EuH2 (Pnma): calculated and measured properties

Band gap
- calculated, HSE06: 1.49 eV
- calculated, r2SCAN+rVV10: 0.37 eV
- calculated, PBE: 0.23 eV
- calculated, r2SCAN: 0.40 eV
- calculated, PBEsol+U+SOC: 0.87 eV
- calculated, PBEsol: 0.16 eV
- calculated, mBEEF: 0.33 eV
- lab: 1.85 eV (optical absorption)

Volume
- calculated, MACE-MPA-0 (machine-learned potential): 13.47 Å³/atom
- calculated, r2SCAN: 13.36 Å³/atom
- calculated, HSE06: 14.03 Å³/atom
- calculated, PBEsol: 12.38 Å³/atom
- calculated, MACE-MPA-0+D3(BJ) (machine-learned potential): 12.88 Å³/atom
- calculated, PBE: 13.26 Å³/atom
- calculated, SevenNet-l3i5+D3(BJ) (machine-learned potential): 12.91 Å³/atom
- calculated, PET-OMat-S (machine-learned potential): 13.48 Å³/atom
- calculated, r2SCAN+rVV10: 13.1 Å³/atom
- lab: 14.20 Å³/atom (diffraction)

Curie-Weiss temperature
- calculated, HSE06: 48 K
- lab: 25 K (polycrystal, inverse susceptibility)

Bulk modulus
- calculated, r2SCAN: 44.9 GPa
- lab: 39.9 GPa (powder, compression in helium)